compound; symmetry; system; method; result; lab value
Hf2Ti4C3N3; C2; S substituting for N (site 2 of 3), 1 in 9; r²SCAN; "cell parameter a 5.438 Å; lattice parameter b 9.390 Å; cell parameter along the c axis 5.444 Å; average of the 6 shortest interatomic distances from the doping site 2.393 Å; change in average atomic volume 2.958 %"; -
Pt3Al; I4/mcm; (101) surface, 4.5 Å film; GGA-PBE; density of electronic states g(E) within roughly 0.2 eV on either side of the Fermi level 0.850 states/eV per atom; -
ZrSnTe; #129; -; LDA; "cell parameter a 4.019 Å; cell parameter along the c axis 8.624 Å"; a = 4.06, c = 8.705 Å (single crystal, 296 K, single-crystal X-ray diffraction)
MoReS2Te2; #44; Te-site Bi (next to 1 Mo and 2 Re), substitution level 1/8; r²SCAN; "cell parameter a 7.138 Å; lattice parameter b 7.337 Å; cell parameter along the c axis 10.29 Å; average of the 3 shortest interatomic distances from the doping site 2.932 Å; change in average atomic volume 1.096 %"; -